Calculated properties

We ran DD-RSH-CAM with spin-orbit coupling on rhombohedral CdAl4P4Se (R3m, #160) and found that its calculated electronic band gap is 2.42 eV.

We ran the RPA on formation and cohesion (on r²SCAN's orbitals) on orthorhombic WIr2 (Pnma, #62) and found that its RPA formation energy is -0.38 eV per atom and its RPA cohesive energy is 8.02 eV per atom.

When orthorhombic SnF2 (Pbcn, #60) is calculated with r2SCAN, the atomic volume is 22.6 Å³ per atom. In the lab, SnF2 (P212121) shows a volume of 18.11 Å³/atom (diffraction).

When a neutral vacant Sr site in cubic Sr8O7 (Fm-3m, #225) (Sr-rich) is calculated with r2SCAN, the formation energy is 1.34 eV.